Computed values

ScTaMn4 in P-6m2 (under biaxial strain of +0.8% in the (0001) plane) was studied in r2SCAN+rVV10, where its theoretical E_gap equals 0.00 eV.
Within HSE06@PBE, ordered GeS0.125Se0.875 in Cm (under biaxial strain of +1.6% in the (001) plane) is found to have a theoretical E_gap of 1.51 eV.
ordered Sc0.5Al0.5N in P-6m2 (lattice fixed to that of GaAlN2) was studied in GW (G0W0@PBEsol), where its theoretical E_gap equals 3.11 eV.
CuFeBr4 in Cmmm was studied in DFT-PBE, where its theoretical E_gap equals 0.00 eV.
bismuthinite (bismuth sulphide) in Pnma was studied in DFT-HSE06, where its theoretical E_gap equals 2.02 eV. In experiments on it, the band gap is 1.3 eV (direct).
In2YAlN4 in Pm was studied in DFT-HSE06, where its theoretical E_gap equals 1.61 eV.
Within DFT-HSE06, gallium monoarsenide in P63/mmc (under 1.5 GPa) is found to have a theoretical E_gap of 0.00 eV. As measured, GaAs (phase not stated) has a band gap of 1.43 eV (low-temperature grown).
Within DFT (LDA), trigonal lithium metaniobate (+2% strain applied along the [11-20] axis) is found to have a theoretical E_gap of 3.37 eV. Measurements on unstrained LiNbO3 (R3c) find an optical gap of 3.79 eV.
ScN in P63/mmc (+2.25% shear strain between [0001] and [1-100]) was studied in DFT (LDA), where its theoretical E_gap equals 0.21 eV. In experiments on unstrained ScN (Fm-3m), the band gap is 0.9 eV.
Within DFT-HSE06, zirconium silicon sulfide in P4/nmm (under biaxial strain of +1.6% in the (110) plane) is found to have a theoretical E_gap of 0.00 eV. Experimentally, unstrained ZrSiS (tetragonal layered, P4/nmm) has a band gap of 0 eV (metallic, no gap).
Within DFT-HSE06, Cs2AgScF6 in Fm-3m (on the lattice of Cs2AgGaF6) is found to have a theoretical E_gap of 5.71 eV.
Within PBE0@PBE, CdZnGa4O8 in F-43m is found to have a theoretical E_gap of 4.36 eV.
Within DFT-PBE, ordered Nb0.25Ta0.75 in P4/mmm is found to have a theoretical E_gap of 0.00 eV.
Within DFT-PBE, HfPdSi in Pnma (under 5 GPa) is found to have a theoretical E_gap of 0.00 eV.
Ta2NbVO10 in Pm (under 3 GPa) was studied in DFT-r2SCAN, where its theoretical E_gap equals 1.73 eV.
BaSrZr2O6 in P4/mmm was studied in PBE0@PBE, where its theoretical E_gap equals 5.81 eV.